Simulation summary

Q: What does r2SCAN meta-GGA give for NbCrCN in P3m1 (on the lattice of NbMoCN) (remark: doubtful)?
A: The calculated band gap is 0.00 eV.

Q: What does PET-OMat-S+D3(BJ) (machine-learned potential) give for Ba2ZrTiO6 in Fm-3m?
A: The mean atomic volume is 13.8 Å³ per atom.

Q: What does GGA-PBE give for IrCuAl in Pmmm?
A: The DOS within ~0.2 eV of EF is 0.671 states/eV per atom.

Task: estimate the LDA (VWN) result for ZrSeTe in P3m1.
Answer: DOS within ~0.2 eV of EF 0.243 states/eV per atom and Fermi-surface average of vF 3.981 10⁵ m/s

Q: What does GGA-PBE give for a 2D sheet of PtAsF?
A: The calculated band gap is 1.93 eV.

Q: What does r2SCAN meta-GGA give for SnZrSe4 in I-4 (+1% biaxial strain in the (001) plane)?
A: The reciprocal of the direction-averaged inverse hole effective mass is 0.897 m_0, the E(ε) − E(0) is 0.110 meV/atom and the direction-averaged in-plane stress σip (positive for tension) is 0.071 GPa.

Task: estimate the SCAN result for C15 ZrV2 in Fd-3m (+1% biaxial strain in the (110) plane, other dimensions held).
Answer: DOS within ~0.2 eV of EF 2.045 states/eV per atom, E(ε) − E(0) 1.606 meV/atom and direction-averaged in-plane stress σip (positive for tension) 2.510 GPa

Task: estimate the GGA-PBEsol result for HfFeSe in F-43m.
Answer: DOS at the Fermi level 0.097 states/eV per atom

Task: estimate the AM05 result for α-strontium (remark: doubtful: differences from other cells or methods may come from unequal k-meshes, smearings or other settings).
Answer: bulk modulus 12 GPa
In the lab, it shows a bulk modulus of 12.08 GPa (298 K, isothermal).

Q: What does r2SCAN meta-GGA give for TiCu in Pm-3m (on the lattice of ScCu)?
A: The total magnetic moment per atom is 0.53 μ_B/atom.

Q: What does GGA-PBE give for Hf2Cu in Fd-3m?
A: The DOS within ~0.2 eV of EF is 0.837 states/eV per atom.

Task: estimate the DFT-LDA result for PbSnSeTe in P4/mmm (+1% uniaxial strain along [110]).
Answer: average strain perpendicular to the loading direction -0.041 %

Q: What does GGA-PBEsol give for InGaSe2 in P4/mmm (+4.5% biaxial strain in the (001) plane) (remark: doubtful)?
A: The Fermi-surface average of vF is 7.731 10⁵ m/s and the E(ε) − E(0) is 22.94 meV/atom.

Task: estimate the r2SCAN meta-GGA result for RbVMnO6 in Imma.
Answer: DOS within ~0.4 eV of EF 0.437 states/eV per atom, spin polarization ratio near the Fermi energy 91.73 % and maximum local spin moment 1.459 μ_B

Q: What does GGA-PBEsol give for manganese(II) chloride in P-3m1 (on the lattice of TiCl2)?
A: The total magnetic moment per atom is 1.67 μ_B/atom.

Task: estimate the GGA-PBEsol result for manganese telluride in I-4m2 (at 1.5 GPa).
Answer: total magnetic moment per atom 0.00 μ_B/atom

Q: What does SevenNet-l3i5 (machine-learned potential) give for TiLi2Al in Fm-3m?
A: The Hill shear modulus is 20.91 GPa, the isotropic Young's modulus in the Voigt–Reuss–Hill (VRH) scheme is 52.49 GPa, the second-order elastic constant C11 is 40.86 GPa, the second-order elastic constant C12 is 33.11 GPa, the second-order elastic constant C44 is 52.61 GPa and the VRH Poisson's ratio is 0.255.

Q: What does optB88-vdW give for barium manganite in R3m (+3% biaxial strain in the (0001) plane)?
A: The maximum local spin moment is 2.498 μ_B.
Measurements on unstrained BaMnO3 (P63/mmc) find an ordered moment of 1.31 μB (for Mn, 1.7 K, neutron powder diffraction).

Task: estimate the GGA-PBE result for GeSi3 in P3m1 (+2% biaxial strain in the (10-10) plane, other dimensions held).
Answer: mean nearest-neighbour distance 2.413 Å, shortest bond length from Si to its first coordination sphere 2.402 Å and longest Si–neighbour distance in the first coordination sphere 2.487 Å

Task: estimate the MACE-MPA-0 (machine-learned potential) result for Li2TaNbO6 in Fm-3m (at 7.5 GPa).
Answer: mean atomic volume 12.1 Å³ per atom

Task: estimate the PET-OMat-S (machine-learned potential) result for Ga2AlAs3 in R3.
Answer: mean atomic volume 23.7 Å³ per atom

Q: What does LAK give for westerveldite (iron arsenide) (-1.5% biaxial strain in the (100) plane)?
A: The total magnetic moment per atom is 0.00 μ_B/atom.

Q: What does DFT-LDA give for t-hafnium oxide (+1% biaxial strain in the (001) plane)?
A: The average ε∞ is 5.052.
When unstrained HfO2 (phase not stated) is measured, the electronic permittivity is 4 (refractive index squared).

Q: What does PBE+D4 give for a 2D sheet of antimony trisulfide (+0.8% uniaxial strain along a shortest lattice vector)?
A: The VBM depth below vacuum is 5.75 eV.

Task: estimate the GGA-PBEsol result for TiMoN2 in P-3m1 (remark: doubtful: the k-mesh, or the interpolation on it, may be too coarse).
Answer: DOS within ~0.2 eV of EF 0.269 states/eV per atom

Q: What does MACE-MPA-0+D3(BJ) (machine-learned potential) give for BaPbTi2O6 in P4/mmm?
A: The mean atomic volume is 12.6 Å³ per atom.

Task: estimate the GGA-PBEsol result for Pb2SnSe2Te in I4mm.
Answer: mean atomic volume 29.5 Å³ per atom

Q: What does PET-MAD-S 1.6 (machine-learned potential) give for Al3B5C in Amm2?
A: The E_form is 0.13 eV atom⁻¹.

Q: What does DFT-LDA give for TiSiC2 in P63mc?
A: The mean atomic volume is 11.4 Å³ per atom.

Task: estimate the EAM (force field) result for CoPtNi2 in P4mm.
Answer: lowest zone-center optical phonon frequency (negative if imaginary) 104.2 cm^-1

Q: What does GGA-PBE give for AgAuCu3Al5 in Cm (-3% biaxial strain in the (100) plane)?
A: The longest Al–neighbour distance in the first coordination sphere is 3.183 Å and the strain perpendicular to the (100) plane is 2.350 %.

Task: estimate the r2SCAN meta-GGA result for O'3-sodium nickel oxide in C2/m (-3.6% biaxial strain in the (001) plane, other dimensions held) (remark: doubtful: the gap is so narrow that the bands may be crossed or inverted).
Answer: calculated band gap 0.12 eV